cubic KTaO3, +2% biaxial strain in the (110) plane, other dimensions held by DFT (r2SCAN) => mean electron effective mass 0.43 m_e; vs experiment: unstrained KTaO3 (perovskite, Pm-3m): electron mass = 0.8 m_e (density-of-states, Seebeck coefficient)
MoO3-II, -1.5% biaxial strain in the (001) plane by r2SCAN+rVV10 => volume 12.2 Å³/atom; vs experiment: unstrained MoO3 (Pnma): volume = 12.69 Å³/atom (diffraction)
ZrSn2Se3S3 (R3) by HSE06+D3(BJ) (remark: doubtful: it includes the strain energy of another functional's geometry) => formation energy -0.83 eV/atom
La1 O2 Te1 Y1 (I4mm), -0.8% biaxial strain in the (001) plane by r2SCAN+rVV10 => theoretical band gap 2.02 eV
C6H22Br4N2Sn (P-1) by r2SCAN+D3(BJ) => volume 11.4 Å³/atom
Ag2 Cl6 Na1 Y1 (R3), at 6 GPa by DD-RSH-CAM => theoretical band gap 6.12 eV
N1 Pd1 V3 (Pm-3m) by DFT-PBEsol => bulk modulus 253 GPa
F6 Re1 Sr1 (R-3m), on the lattice of BaReF6 by hybrid DFT (HSE06) => net magnetic moment 0.38 μB/atom
double perovskite Ba2YSbO6 (Fm-3m), +4.5% shear strain between [110] and [001] by PET-OMAD-S (machine-learned potential) => energy relative to the unstrained cell 6.048 meV/atom, shear stress 3.035 GPa
Ba1 Ir1 K2 O4 (I-4m2), +2% biaxial strain in the (001) plane by hybrid DFT (HSE06) => volume 18.3 Å³/atom
Fe3 Se4 (P63/m), on the lattice of Ti3Se4 by SCAN+rVV10 => net magnetic moment 1.22 μB/atom; vs experiment: unstrained Fe3 Se4 (C2/m): saturation moment per atom = 0.09857 μB (experimental value quoted from Adachi 1961)
Br2 Cl1 Cs2 Hg2 I3 (Pm), +1.6% uniaxial strain along [001], other dimensions held by DFT (r2SCAN) => energy relative to the unstrained cell 0.198 meV/atom, uniaxial stress, positive in tension 0.083 GPa
CaTiN2 (I-42d) by DFT (r2SCAN) => theoretical smallest direct gap 3.050 eV
Al1 Ga1 In4 P6 (Cm) by DFT-PBEsol => hole mass (harmonic mean over directions) 0.176 m_e
Ti2Co2Pd2GaAl (P-4m2) by DFT-PBEsol => volume 13.4 Å³/atom
Al2 Bi3 Ga1 (P3m1) by DFT-PBEsol => elastic constant C44 18.76 GPa, Poisson's ratio (Hill average) 0.288, longitudinal speed of sound in a polycrystal 3.302 km/s, transverse speed of sound in a polycrystal 1.801 km/s, elastic Debye temperature 188.5 K
rutile VO2 (P42/mnm), +1.2% shear strain between [110] and [001] by SevenNet-0 (machine-learned potential) => energy relative to the unstrained cell 1.228 meV/atom, shear stress 0.115 GPa
Ca1 F5 V1 (Immm) by SevenNet-0 (machine-learned potential) (remark: not the ground state) => elastic Debye temperature 425.4 K
Ag1 O8 P3 (C2/m) by DFT-PBEsol => volume 12.2 Å³/atom
Bi1 Li1 O2 (P63/mmc) by hybrid DFT (HSE06) => volume 16.8 Å³/atom; vs experiment: Bi1 Li1 O2 (Ibam): volume = 14.51 Å³/atom (diffraction)
Ir4 Mg1 Ti3 (R-3m) by DFT-PBEsol => density of states within about 0.2 eV of the Fermi level 1.170 states/eV per atom
AlAsO4 (P1) by DFT (LDA) (remark: doubtful: it includes the strain energy of another functional's geometry) => energy relative to the C2221 order 154.5 meV/atom
SnSeTe (I212121) by vdW-DF3-opt1 (remark: doubtful: it relaxed to a cell whose proportions differ from the given one's by over 8%) => formation energy -0.16 eV/atom
Al4 Ge1 O4 (Cmc21) by HSE06+BSE => reflectance at 589 nm 13.64 %, refractive index at 589 nm 2.171